First-principles data

PET-OMAD-S+D3(BJ) (machine-learned potential) run on ordered In0.6Ga0.4As [Imm2] finished: mean atomic volume = 25.1 Å³/atom
EAM (force field) run on Al2Co [I4/mmm] (remark: doubtful: it relaxed to a cell whose proportions differ from the given one's by over 8%) finished: mean atomic volume = 15.2 Å³/atom
GGA-PBEsol run on GdCo2Ni3 [Cmmm] (remark: not the ground state) finished: mean atomic volume = 13.2 Å³/atom
PET-OMAD-S+D3(BJ) (machine-learned potential) run on ordered Zr0.5Ti0.5NCl [P2/m] finished: mean atomic volume = 15.2 Å³/atom
GGA-PBEsol run on AgAsO2 [C2] finished: mean atomic volume = 16.2 Å³/atom
PET-OMAD-S (machine-learned potential) run on ordered Al0.25In0.75As0.25Sb0.75 [Amm2] finished: mean atomic volume = 31.5 Å³/atom
MACE-MPA-0 (machine-learned potential) run on ordered Zn0.25Hg0.75Se0.125S0.125Te0.75 [R3m] finished: mean atomic volume = 33.0 Å³/atom
GGA-PBE run on B1 SeSr finished: mean atomic volume = 31.7 Å³/atom [experimental value: volume 30.23 Å³/atom (diffraction)]
SevenNet-0 (machine-learned potential) run on Al2CuNi [P4/mmm] (remark: doubtful: it relaxed to a cell whose proportions differ from the given one's by over 8%) finished: mean atomic volume = 12.8 Å³/atom
PBE+D3(BJ) run on Cu2S2Se2W [Fmm2] finished: mean atomic volume = 21.6 Å³/atom
GGA-PBEsol run on CdO3Zr [R3c] finished: mean atomic volume = 12.9 Å³/atom
GGA-PBE run on ordered Sn0.5Si0.5O2 [I41/amd] finished: mean atomic volume = 11.0 Å³/atom
r²SCAN run on Al2InB3As6 [Cm] finished: mean atomic volume = 19.1 Å³/atom
GGA-PBEsol run on ordered In0.5GaAl0.5PN [Pm] finished: mean atomic volume = 16.3 Å³/atom
r²SCAN run on Al2LaLu5O12 [Cm] finished: mean atomic volume = 12.9 Å³/atom
MACE-MPA-0 (machine-learned potential) run on ordered CdSe0.75S0.25 [Pm-3m] finished: mean atomic volume = 23.0 Å³/atom